We ran PBEsol on Fr2Ni2Br3Cl3 in R-3m, no. 166 (remark: doubtful) and found that its cell volume per atom is 24 Å^3/atom.
Experiment gives Te (P3121) a volume of 33.94 Å³/atom (diffraction). When Te in Pm-3m is calculated with vdW-DF3-opt1, the cell volume per atom is 32 Å^3/atom.
In experiments on unstrained K2TeBr6 (Fm-3m), the volume is 34.47 Å³/atom (diffraction). We ran PBEsol on cubic K2TeBr6 (-2% uniaxial strain parallel to [001]) and found that its cell volume per atom is 33 Å^3/atom.
When intermetallic MgScPt2Ga2 in P-3m1, no. 164 is calculated with r2SCAN, the cell volume per atom is 17 Å^3/atom.
We ran r2SCAN on the titanium niobium nitride TiNb4N5 in C2/m, no. 12 (at 6 GPa) and found that its cell volume per atom is 10 Å^3/atom.
We ran PBEsol on Sn3Ge3Se5Te in P3m1, no. 156 and found that its cell volume per atom is 25 Å^3/atom.
When the rubidium silver hafnium sulfide Rb2Ag2HfS4 in C222, no. 21 is calculated with rMS-RPBEl, the cell volume per atom is 30 Å^3/atom.
When Li2CaGeSe4 in I-42m, no. 121 is calculated with PET-OMat-S (machine-learned potential), the cell volume per atom is 24 Å^3/atom.
When intermetallic Mo2Ru3 in P3m1, no. 156 (at 8 GPa) is calculated with r2SCAN, the cell volume per atom is 14 Å^3/atom.
We ran SevenNet-l3i5 (machine-learned potential) on the niobium chromium nitride Nb3CrN3 in Immm, no. 71 and found that its cell volume per atom is 11 Å^3/atom.
We ran r2SCAN on the vanadium indium aluminum oxide VIn2AlO6 in R3, no. 146 and found that its cell volume per atom is 11 Å^3/atom.
We ran GAM on TiSiP in P4/nmm, no. 129 and found that its cell volume per atom is 13 Å^3/atom.
We ran PET-OMAD-S (machine-learned potential) on intermetallic Ru2CoAgAl6 in Amm2, no. 38 (at 15 GPa) and found that its cell volume per atom is 13 Å^3/atom.
When La3GeS2 in C2/c, no. 15 is calculated with MACE-MPA-0 (machine-learned potential), the cell volume per atom is 27 Å^3/atom.
We ran MS-PBEl on intermetallic Sr6Pt2Au in P-31m, no. 162 (+1.2% biaxial strain parallel to (0001)) and found that its cell volume per atom is 41 Å^3/atom.
When intermetallic SrGaBi2 in P4/mmm, no. 123 is calculated with HSE06, the cell volume per atom is 30 Å^3/atom.
We ran PBEsol on intermetallic Ni2AuSn in F-43m, no. 216 and found that its cell volume per atom is 15 Å^3/atom.
When intermetallic Hf4Ta4Ti7Mn in P-43m, no. 215 is calculated with OFR2, the cell volume per atom is 18 Å^3/atom.
We ran N12 on intermetallic Co3CuInSn in P3m1, no. 156 and found that its cell volume per atom is 13 Å^3/atom.
We ran LDA on B2Sb3N4P in I-4m2, no. 119 and found that its cell volume per atom is 13 Å^3/atom.
When AgZn5 in I4/mcm is calculated with PET-MAD-S 1.6 (machine-learned potential), the cell volume per atom is 16 Å^3/atom.
We ran vdW-DF-C09 on AuIn3Sb2Te2 in P-4m2, no. 115 and found that its cell volume per atom is 35 Å^3/atom.
In experiments on SmNiO3 (Pnma), the volume is 10.96 Å³/atom (diffraction). When SmNiO3 in Pm-3m (started as Pm-3m) is calculated with MACE-MPA-0 (machine-learned potential), the cell volume per atom is 11 Å^3/atom.
When GeSi3C3 in R3m, no. 160 (at 10 GPa) is calculated with PBEsol, the cell volume per atom is 11 Å^3/atom.